With HSE06 hybrid DFT, we obtain for CuAlTe2 [I-42d] a calculated E<sub>g</sub> of 2.21 eV. As measured, it has a band gap of 2.06 eV.